Simulation summary

rock-salt hafnium nitride in No. 225, -1% biaxial strain in the (111) plane by HSE06 => atomic volume 11.4 Å³ per atom [experiment: unstrained HfN (Fm-3m): volume 11.53 Å³/atom (diffraction)]
B4PAs2Sb in No. 25 by GLLB-SC => electron band mass 0.32 m_0